* CaAu11Ga [C2/m, No. 12]: DFT (r2SCAN) average volume per atom 18.9 Å3/atom
* Y4PtS3 [Cmmm]: DFT (r2SCAN) average volume per atom 22.2 Å3/atom
* SnF2 [P-3m1, No. 164]: r2SCAN+rVV10 average volume per atom 17.5 Å3/atom; vs measured: SnF2 (P212121): volume 18.11 Å³/atom (diffraction)
* Tl3CeRh2S6 [C2/m, No. 12]: DFT (r2SCAN) average volume per atom 22.4 Å3/atom
* SrNi2Ga2 [P4/nmm, No. 129]: DFT (r2SCAN) average volume per atom 17.6 Å3/atom
* V3Rh3Ir2 [Immm, No. 71]: DFT (r2SCAN) average volume per atom 13.8 Å3/atom
* CsPbScTe3 [P2_1/m, No. 11]: r2SCAN+rVV10 average volume per atom 37.7 Å3/atom
* Rb2Mg3PaF12 [R-3m]: DFT (r2SCAN) average volume per atom 14.6 Å3/atom
* NaNi2P3O10 [P2_1/m, No. 11]: r2SCAN+U average volume per atom 10.9 Å3/atom
* Sc6In2O [Fm-3m, No. 225]: DFT (r2SCAN) average volume per atom 20.1 Å3/atom
* K8OBr3Cl3 [R-3m, No. 166]: r2SCAN+rVV10 average volume per atom 33.8 Å3/atom
* YZr3Zn4 [R-3m]: DFT (r2SCAN) average volume per atom 19.3 Å3/atom
* Ba3P2O2S6 [P-3m1]: r2SCAN+rVV10 average volume per atom 24.2 Å3/atom
* LiTaO3 [C2/m, No. 12]: DFT (r2SCAN) average volume per atom 12.0 Å3/atom; vs measured: LiTaO3 (R3c): volume 10.56 Å³/atom (diffraction)
* Cs4BaV6O18 [R3c]: DFT (r2SCAN) average volume per atom 19.4 Å3/atom
* LaTcO4Br [C2/m, No. 12]: DFT (r2SCAN) average volume per atom 19.8 Å3/atom
* Rb2PaCl7 [C2/c, No. 15]: r2SCAN+rVV10 average volume per atom 28.5 Å3/atom
* Ba8Pt2AuIn [P2/m]: DFT (r2SCAN) average volume per atom 48.7 Å3/atom
* KNa2BiI6 [C2, No. 5]: r2SCAN+rVV10 average volume per atom 40.2 Å3/atom
* SrMnGe [P4/nmm, No. 129]: r2SCAN+rVV10 average volume per atom 23.7 Å3/atom; vs measured: volume 24.24 Å³/atom (diffraction)
* Y8Ge3Te4S [R-3m]: r2SCAN+rVV10 average volume per atom 26.7 Å3/atom
* Dy2Y2BICl4 [C2/m, No. 12]: r2SCAN+rVV10 average volume per atom 26.3 Å3/atom
* Sc3Ru2RhAl3 [P-62m, No. 189]: DFT (r2SCAN) average volume per atom 16.9 Å3/atom
* LaCo6Ga6 [Immm, No. 71]: DFT (r2SCAN) average volume per atom 14.4 Å3/atom
* La6RhTe2 [P-62m, No. 189]: r2SCAN+rVV10 average volume per atom 30.3 Å3/atom
* ZnNi(CN)4 [P4_2/mcm, No. 132]: DFT (r2SCAN) average volume per atom 17.8 Å3/atom
* OsBr2Cl8 [C2/m, No. 12]: r2SCAN+rVV10 average volume per atom 27.6 Å3/atom
* Ca2AgPuO6 [C2/m, No. 12]: r2SCAN+U average volume per atom 14.5 Å3/atom
* Zr3TiAs2 [Immm, No. 71]: DFT (r2SCAN) average volume per atom 18.8 Å3/atom
* CsF4 [P2_1/c, No. 14]: DFT (r2SCAN) average volume per atom 20.4 Å3/atom
* Au8Ga2Sn [C2/m]: DFT (r2SCAN) average volume per atom 18.8 Å3/atom
* La5Mg [P-62m]: DFT (r2SCAN) average volume per atom 34.8 Å3/atom